* AsVSe2Te2 (P2/m), on the lattice of SbVSe2Te2: LDA net magnetization 0.00 μB/atom
* Tl2As2SnS6 (P-3, no. 147): PBEsol calculated band gap E_g 0.90 eV [observed: optical gap = 1.68 eV (at an unstated temperature, by diffuse reflectance)]